DFT results

crystal  symmetry  case  experiment  theory  remark  result
hexagonal AuInTe2  P-6m2  pressurized to 1 GPa  -  PBE+D4  -  density of states within about 0.4 eV of the Fermi level 0.450 states/eV per atom
monoclinic ZrGeSi2O8  P2/m  -  -  r²SCAN  -  calculated smallest direct gap 1.967 eV
half-Heusler HfNiSi  -  uniaxial [001] strain of +0.75%  -  GGA-PBEsol  -  density 9.311 g/cm³; mean distance to the nearest neighbour 2.486 Å; shortest distance from Hf to its first shell of neighbours 2.486 Å; longest distance from Hf to its first shell of neighbours 2.486 Å; mean transverse strain -0.195 %
LuInGa2O6  Cm  -  -  GGA-PBEsol  -  hole mass (harmonic mean over directions) 2.019 m_e
trigonal ordered W0.25Mo0.75S0.75Se1.25  P3m1  -  -  PET-OMAD-S+D3(BJ) (machine-learned potential)  -  volume 17.8 Å³/atom
trigonal HfSeTe  P3m1  -  -  PBE+D3(BJ)  -  density of states within about 0.2 eV of the Fermi level 0.221 states/eV per atom; mean Fermi velocity 4.167 10⁵ m/s
AgSbSeTe  P3m1  +1% biaxial strain in the (0001) plane  -  GGA-PBE  without LO-TO splitting  top optical phonon 142 cm-1
orthorhombic ordered Ba1.5Sr0.5ZrO4  Amm2  -  -  HSE06@PBE  -  calculated band gap 5.05 eV
InSe  -  sheet, +0.75% biaxial strain in its plane  -  GGA-PBEsol  -  ionization energy 5.96 eV
ZrSnS4  -  2D slab, both in-plane lattice constants changed by +0.5%  -  WC  doubtful: the gap is so narrow that the bands may be inverted  mean electron mass 0.38 m_e
cubic zirconium mononitride (ZrN)  F-43m  -  -  GGA-PBE  without LO-TO splitting  top optical phonon 469 cm-1
monoclinic ordered In0.5Ga0.5S0.5Te0.5  Pm  biaxially strained by +0.8% in the (001) plane  -  GGA-PBE  -  longest distance from Ga to its first shell of neighbours 2.699 Å; strain normal to the (001) plane -0.692 %
tetragonal silver indium telluride (AgInTe2)  P-4m2  pressurized to 1 GPa  AgInTe2 (I-42d) at ambient pressure: volume 33.02 Å³/atom (diffraction)  GGA-PBE  -  volume 33.9 Å³/atom
trigonal ordered In0.75Ga0.25N  P3m1  biaxially strained by +2% in the (0001) plane  -  GGA-PBE  -  lattice constant a 3.563 Å; lattice constant c 11.22 Å; density 6.328 g/cm³; mean distance to the nearest neighbour 2.116 Å; shortest distance from N to its first shell of neighbours 1.956 Å; longest distance from N to its first shell of neighbours 2.209 Å
RuNi3Ge3Si  Pm  +2.4% biaxial strain in the (001) plane  -  SevenNet-0 (machine-learned potential)  doubtful: it relaxed to a cell whose proportions differ from the given one's by over 8%  energy relative to the unstrained cell 5.656 meV/atom; mean in-plane stress, positive in tension 2.701 GPa
cubic AuIn5Se8  F-43m  -  -  PET-OMAD-S (machine-learned potential)  without LO-TO splitting  top optical phonon 222 cm-1